Calculated properties

| Formula | Space group | System | Method | Calculated bandgap [eV] | measured |
|---|---|---|---|---|---|
| NbW$_{2}$(100) | Cmmm, orthorhombic | t$_{film}$ = 6.4 Å | HSE06 | 0.00 | - |
| YSc$_{4}$ | I4/mmm, tetragonal | - | PBEsol | 0.00 | - |
| YPSe4 | P-1 | - | HSE06+D3(BJ) | 2.00 | - |
| ordered Mg$_{0.4}$Zn$_{0.6}$S$_{0.8}$Se$_{0.2}$(100) | I$\bar{4}$m2, tetragonal | t$_{film}$ = 7.8 Å | HSE06 | 3.44 | - |
| Sc$_{4}$CSeS | Imma, orthorhombic | - | PBEsol | 0.00 | - |
| Y$_{4}$Ir$_{2}$Pd | C2/m, monoclinic | - | r²SCAN | 0.00 | - |
| Cu2Bi2O2SSe | P4mm | - | r2SCAN+rVV10 | 0.72 | BiCuOS0.5Se0.5 (alloy, P4/nmm): band gap 0.89 eV (infrared diffuse reflectance) |
| TbB$_{6}$ | Pm$\bar{3}$m, cubic | - | HSE06 | 0.00 | - |